Q: What does PBEsol give for neutral V_{As} (next to 4 In) in In5Ga3As8 (P3m1, trigonal) (32-atom simulation cell) (remark: doubtful)?
A: The net spin moment of the cell is 0.300 μB and the largest spin moment on one atom is 0.021 μB.

Q: What does PBEsol give for ZrPd2Si2(010) surface (Cmc2_1, orthorhombic) (slab thickness = 11.2 Å)?
A: The surface energy is 2.1 J/m2.

Task: estimate the PBEsol result for I_{Te} in Cu2CdSnSe2Te2 (Fmm2, orthorhombic) (1 in every 8 substituted) (remark: doubtful: the average over energy may be far from the value at the Fermi level itself, and can even change the other way).
Answer: density of states within about 0.4 eV of the Fermi level 0.183 states/eV per atom

Q: What does r2SCAN give for Ga_{Pb} in RbPb2Br5 (Fmmm, orthorhombic) (1 in every 8 substituted)?
A: The lattice constant a is 12.06 Å, the lattice constant b is 11.95 Å, the lattice constant c is 14.82 Å, the mean distance from the doped site to its 8 nearest neighbours is 3.308 Å and the change in volume per atom is 0.088 %.

Q: What does HSE06 give for ScInSe2 (R3m, rhombohedral)?
A: The formation energy is -1.3 eV/atom.

Task: estimate the r2SCAN result for cesium dibromoiodide(10-10) surface (R-3m, rhombohedral) (slab thickness = 3.7 Å) (remark: doubtful: a label or description may not fit the structure that was computed).
Answer: ionization energy 6.8 eV

Q: What does HSE06+D3 give for a sheet of H2Cd2O3 (P-3m1) (2 layers)?
A: The ionization energy is 4.6 eV.

Task: estimate the r2SCAN result for the (11-20) surface of Co2AgAl (P3m1) (5.4 Å film).
Answer: net magnetic moment 0.9 μB/atom

Task: estimate the MACE-MPA-0 (machine-learned potential) result for Zr_{Ta} in Au3TaSe4 (P-43m, cubic) (1 in every 4 substituted).
Answer: substitution energy -1.1 eV

Task: estimate the v2-sregTM result for Dy2AuAl6Si4 (R-3m, rhombohedral) (remark: not the ground state).
Answer: density of states within about 0.4 eV of the Fermi level 0.750 states/eV per atom, spin polarisation near the Fermi level -72.16 % and largest spin moment on one atom 4.451 μB

Task: estimate the SOGGA result for W3SiO8 (Immm, orthorhombic) (remark: doubtful: the cell and its end members may not have kept one structure).
Answer: energy of mixing from SiO2 and WO2 in the P42/mnm structure 77.54 meV/atom

Q: What does HSE06 give for LiSrAs (Pnma, orthorhombic)?
A: The lattice constant a is 7.625 Å, the lattice constant b is 4.508 Å, the lattice constant c is 8.077 Å, the density is 4.055 g/cm³, the mean distance to the nearest neighbour is 2.833 Å and the shortest distance between two atoms is 2.674 Å.
When it is measured, a = 7.646, b = 4.516, c = 8.04 Å (295 K, diffraction, on the paper's own axes).

Task: estimate the r2SCAN+SOC result for a neutral Ta-on-Nb antisite in Ti5Ta2Nb (Fmm2) (32-atom cell).
Answer: density of states within about 0.4 eV of the Fermi level 1.251 states/eV per atom

Task: estimate the HSE06 result for Ga2Sc3InN6 (P1, triclinic).
Answer: theoretical band gap 3.4 eV

Q: What does optPBE-vdW give for Cs2ReFBr5 (I4mm, tetragonal) (remark: not the ground state; doubtful: it includes the strain energy of another functional's geometry)?
A: The formation energy is -1.5 eV/atom.

Task: estimate the vdW-DF-C09 result for LaYP2(10-10) surface (R-3m, rhombohedral) (slab thickness = 10.6 Å) (remark: doubtful: the gap is so narrow that the bands may be crossed or inverted).
Answer: theoretical smallest direct gap 0.171 eV